Computed values

Experiment gives CsCNS (Pnma) a volume of 26.31 Å³/atom (diffraction). When CsCNS [Pnma] is calculated with MACE-MPA-0+D3(BJ) (machine-learned potential), the volume per atom is 26 Å³ per atom. We ran PBEsol on Sr4Li4AlSn3 [P3m1] and found that its volume per atom is 27 Å³ per atom. Measurements on HfO2 (P21/c) find a volume of 11.53 Å³/atom (diffraction). We ran PBEsol on tetragonal hafnium oxide and found that its volume per atom is 11 Å³ per atom. When In2AlP2As [P3m1] is calculated with PET-OMAD-S (machine-learned potential), the volume per atom is 25 Å³ per atom. In experiments on Mg3P2O8 (P21/c), the volume is 12.18 Å³/atom (diffraction). We ran MACE-MPA-0 (machine-learned potential) on Mg3P2O8 [R-3m] and found that its volume per atom is 10 Å³ per atom. We ran rVV10 on 1T-Sc2CCl2 [P-3m1] and found that its volume per atom is 18 Å³ per atom. When GeC3 [P-4m2] is calculated with GFN1-xTB (tight binding), the volume per atom is 9 Å³ per atom. Measurements on SiO2 (P42/mnm) find a volume of 7.75 Å³/atom (diffraction). We ran non-SCC DFTB (tight binding) on stishovite (silica) [P42/mnm] and found that its volume per atom is 7 Å³ per atom. Experiment gives ZnTe (P63mc) a volume of 27.59 Å³/atom (diffraction). We ran PBE on wurtzite ZnTe [P63mc] and found that its volume per atom is 29 Å³ per atom. We ran SevenNet-l3i5+D3(BJ) (machine-learned potential) on InH3O3 [P63/m] and found that its volume per atom is 9 Å³ per atom. We ran PBEsol on PtPdGe2 [Pmn21] and found that its volume per atom is 16 Å³ per atom. When ZrNb2Mn8Al [P3m1] is calculated with SevenNet-0 (machine-learned potential), the volume per atom is 13 Å³ per atom.